crystal  symmetry  method  remark  result  experimental value
U4Se3S5  Pm, No. 6  r2SCAN meta-GGA  -  maximum local magnetic moment 1.92 μ_B; net magnetization 0.18 T; E(lowest non-FM order) − E(FM) -6 meV per magnetic atom  -
Ru3Mg14Ba2  R-3m, No. 166  r2SCAN meta-GGA  -  maximum local magnetic moment 0.73 μ_B; net magnetization 0.10 T; spin polarization ratio at the Fermi energy (absolute value) 22 %; E(lowest non-FM order) − E(FM) 70 meV per magnetic atom  -
AlFeSb2O8  P2/m, No. 10  HSE06 hybrid DFT  -  maximum local magnetic moment 4.06 μ_B; net magnetization 0.00 T; E(lowest non-FM order) − E(FM) -8 meV per magnetic atom  -
LaCoC  P42/mmc  DFT (PBE)  -  maximum local magnetic moment 0.61 μ_B; net magnetization 0.00 T; spin polarization ratio at the Fermi energy (absolute value) 0.0 %; E(lowest non-FM order) − E(FM) -9 meV per magnetic atom  -
NiKF4  P2_1/c, No. 14  r²SCAN+rVV10  -  maximum local magnetic moment 0.90 μ_B; net magnetization 0.15 T; E(lowest non-FM order) − E(FM) 0.0 meV per magnetic atom  -
FrCuNpTe3  Cmcm  r²SCAN+rVV10  the magnetic order is undecided  maximum local magnetic moment 3.27 μ_B; net magnetization 0.00 T; E(lowest non-FM order) − E(FM) -1 meV per magnetic atom  -
AlTc2U  Fm-3m, No. 225  DFT (PBE)  -  maximum local magnetic moment 0.65 μ_B; net magnetization 0.00 T; spin polarization ratio at the Fermi energy (absolute value) 0.0 %; E(lowest non-FM order) − E(FM) -2 meV per magnetic atom  -
cubic perovskite barium ruthenium trioxide  Pm-3m, No. 221  r2SCAN meta-GGA  -  maximum local magnetic moment 1.23 μ_B; net magnetization 0.39 T; spin polarization ratio at the Fermi energy (absolute value) 59 %; E(lowest non-FM order) − E(FM) 25 meV per magnetic atom  saturation moment per atom 0.16 μB (3C cubic perovskite)
Mn2BaO4  P2_1/c, No. 14  r²SCAN+U+rVV10  -  maximum local magnetic moment 3.22 μ_B; net magnetization 0.00 T; E(lowest non-FM order) − E(FM) -84 meV per magnetic atom  -
ZnMnO3  Pnma  DFT (PBE)  -  maximum local magnetic moment 2.31 μ_B; net magnetization 0.00 T; E(lowest non-FM order) − E(FM) -51 meV per magnetic atom  -
RuLa2LiO6  R-3, No. 148  r²SCAN+rVV10  -  maximum local magnetic moment 1.54 μ_B; net magnetization 0.00 T; E(lowest non-FM order) − E(FM) -29 meV per magnetic atom  RuLa2LiO6 (P21/c): ordered moment 2.2 μB (powder, for Ru, neutron diffraction)
Cu3RbO4  P4/mmm, No. 123  r²SCAN+rVV10  -  maximum local magnetic moment 0.53 μ_B; net magnetization 0.00 T; E(lowest non-FM order) − E(FM) -98 meV per magnetic atom  -
Cr3CAs  I4/mcm  r2SCAN meta-GGA  -  maximum local magnetic moment 2.51 μ_B; net magnetization 0.01 T; spin polarization ratio at the Fermi energy (absolute value) 10 %; E(lowest non-FM order) − E(FM) -84 meV per magnetic atom  -
Fe3Cl7  P1, No. 1  r²SCAN+U+rVV10  -  maximum local magnetic moment 4.01 μ_B; net magnetization 0.00 T; E(lowest non-FM order) − E(FM) -2 meV per magnetic atom  -
Cr2CCl2  P-3m1  r²SCAN+U  -  maximum local magnetic moment 2.59 μ_B; net magnetization 0.00 T  -
vanadium trichloride (VCl3)  C2/c, No. 15  r²SCAN+U+rVV10  -  maximum local magnetic moment 1.68 μ_B; net magnetization 0.00 T; E(lowest non-FM order) − E(FM) -59 meV per magnetic atom  -